Calculated properties

formula	symmetry	system	method	result	observed
tetragonal yttrium orthoaluminate	I4/mcm	-	GGA-PBEsol	ε_s 28.9	YAlO3 (Pnma): static permittivity 16 (298 K)
orthorhombic ReCrO₄	Immm	uniaxially strained by +1.5% along [001]	GGA-PBE	electronic density of states near the Fermi level (within about 0.4 eV) 0.348 states/eV per atom; largest on-site spin moment 2.472 μB; ΔE vs. the undeformed cell 2.306 meV/atom; σ (uniaxial, tension positive) 5.176 GPa	unstrained ReCrO4 (C2/m): ordered moment 1.91 μB (for Cr, 2 K, neutron powder diffraction)
monoclinic SnGeSe₂	Cm	-	PW91	mean atomic volume 25.7 Å^3/atom	-
rhombohedral BiSb₃Te₆	R3m	under uniaxial strain of -3.6% in the [1-100] direction, other dimensions fixed	PBE+D3(BJ)	ΔE vs. the undeformed cell 11.04 meV/atom; σ (uniaxial, tension positive) -3.167 GPa	-
orthorhombic In₄SbAs₃	Cmmm	-	SevenNet-l3i5 (machine-learned potential)	incompressibility 55 GPa	-
CuPt-ordered GaAlAs₂	-	(0001) biaxial strain, ε = +2%	GGA-PBE	ε_⊥ (normal to the (0001) plane) -0.863 %	-
LuBiSc2O6	P4/mmm	-	DFT-LDA	lowest optical phonon frequency at Γ (imaginary shown as negative) -239.3 cm^-1	-
orthorhombic PtNiGe₂	Pmc2₁	-	GGA-PBE	mean atomic volume 15.3 Å^3/atom	-